mBJ run on cobalt blue (CoAl2O4) (remark: doubtful) finished: calculated largest spacing between adjacent energy levels near the Fermi level = 5.040 eV [measured: CoAl2O4 (Fd-3m): band gap = 3.9 eV (powder, nanostructure, diffuse reflectance)]
DFT (PBEsol) run on sylvanite AuAgTe4, Sb incorporated on the Ag sublattice, on 1 of 4 sublattice sites finished: calculated HOMO-LUMO gap = 0.000 eV
r2SCAN meta-GGA run on GeSiO4 in P2/c finished: mean atomic volume = 8 Å³ per atom
PET-OMat-S (machine-learned potential) run on D03 Fe3Co finished: mean atomic volume = 11 Å³ per atom
DFT (PBE) run on L10 PdHg(110) slab, 6.3 Å thick film finished: work function φ = 4.4 eV
SevenNet-l3i5 (machine-learned potential) run on Cd2SbPS6, neutral Cd monovacancy in a sheet, 30-site supercell, all Δμ = 0 relative to the elemental phases finished: formation energy = 2.1 eV
PBE+D3(BJ) run on RhAsI in P3m1, two-dimensional crystal, number of layers: 1 finished: cleavage energy = 0.8 J m⁻²
PBE+D3 run on CaCH2O3Cl in C2/m, neutral Cl monovacancy, 32-site supercell, all Δμ = 0 relative to the elemental phases (remark: doubtful: it includes the strain energy of another functional's geometry) finished: formation energy = 4.1 eV
DFT (PBEsol) run on CsRb3 in Fm-3m, (110) surface, 4.0 Å film finished: E_surf = 0.1 J m⁻²
PET-MAD-S 1.6 (machine-learned potential) run on Mg3Se2S in Cmc21 finished: B_0 = 51 GPa
DFT-LDA run on Cd2As3P in C2 finished: calculated bandgap = 0.4 eV
WC run on CuAuSn, (001) surface slab, about 13 Å thick, with silicon in place of the outermost tin finished: calculated bandgap = 0.0 eV
CHGNet 0.3.0 (machine-learned potential) run on TaNb2VO8 in P-1 finished: Debye characteristic temperature from elastic data = 384.5 K
SCAN run on CoCu in R-3m finished: DOS near E_F (about ±0.4 eV) = 0.543 states/eV per atom, degree of spin polarisation around E_F = -50.12 %, maximum atom-resolved spin moment = 1.839 μ_B
DFT (PBE) run on NiPd(11-20) slab in R-3m, 6.7 Å thick film finished: DOS near E_F (about ±0.2 eV) = 1.639 states/eV per atom, degree of spin polarisation around E_F = -77.81 %, maximum atom-resolved spin moment = 0.877 μ_B
DFT (PBEsol) run on KCdSb(100) slab in P4/nmm, 7.2 Å thick film finished: IP = 3.4 eV
DFT-LDA run on ZrGeO4 in I-4m2, Nb incorporated on the Zr sublattice, on 1 of 5 sublattice sites (remark: doubtful: the moment doesn't fit the electron count, so bands are partly filled on this k-mesh) finished: M_tot per cell = 0.774 μ_B, maximum atom-resolved spin moment = 0.405 μ_B
rev-vdW-DF2 run on Ba2HfZrS6 in P21/c (remark: doubtful) finished: hole effective mass (harmonic mean over directions) = 0.378 m0
PBE+D3(BJ) run on ZrTiSn2Se8 in P2/m finished: DOS near E_F (about ±0.4 eV) = 0.312 states/eV per atom
HSEsol run on InTe in I4/mcm, (101) surface, 8.1 Å film finished: IP = 4.6 eV
DFT (PBE) run on Sn3Ge2Si4C3 in Cm finished: average Ge nearest-neighbor distance = 2.064 angstrom, average Sn nearest-neighbor distance = 2.337 angstrom
DFT (PBEsol) run on rock-salt TaC in Fm-3m, (001) surface, 4.5 Å film (remark: doubtful: it includes the strain energy of another functional's geometry) finished: E_surf = 2.0 J m⁻² [measured: TaC (phase not stated): mean surface energy = 1.29 J/m² (1373 K)]
DFT (PBEsol) run on HfZrS3Te, two-dimensional crystal (remark: doubtful) finished: electron affinity = 5.0 eV
DFT (PBEsol) run on AlBN2, (11-20) film, about 9 Å thick ({110} on the underlying cubic axes), with Sb for the outermost N finished: electron affinity = 3.7 eV
PBE0@PBE run on ZrO2, (100) film, about 8 Å thick finished: calculated E_g^dir = 6.265 eV
HSE06 hybrid DFT run on Sb2STe2 in C2/m finished: calculated bandgap = 0.4 eV
PBE0@PBE run on vacancy-ordered double perovskite Cs2TeI6(111) slab, 20.1 Å thick film finished: IP = 6.5 eV
rigid-ion Morse (force field) run on SnSi2O6 in C2/c finished: mean atomic volume = 12 Å³ per atom
DFT-LDA run on InGaSeTe in P3m1, two-dimensional crystal, 2-layer finished: electron affinity = 4.0 eV
rigid-ion Morse (force field) run on thortveitite (Sc2Si2O7), (110) face, 15.4 Å thick film finished: E_surf = 1.2 J m⁻²
DFT (PBEsol) run on LiCoAs(001) slab in P4/nmm, 6.1 Å thick film finished: DOS near E_F (about ±0.2 eV) = 0.786 states/eV per atom
PET-MAD-S 1.6 (machine-learned potential) run on Zn3PbSn2As5P in I212121 finished: mean atomic volume = 25 Å³ per atom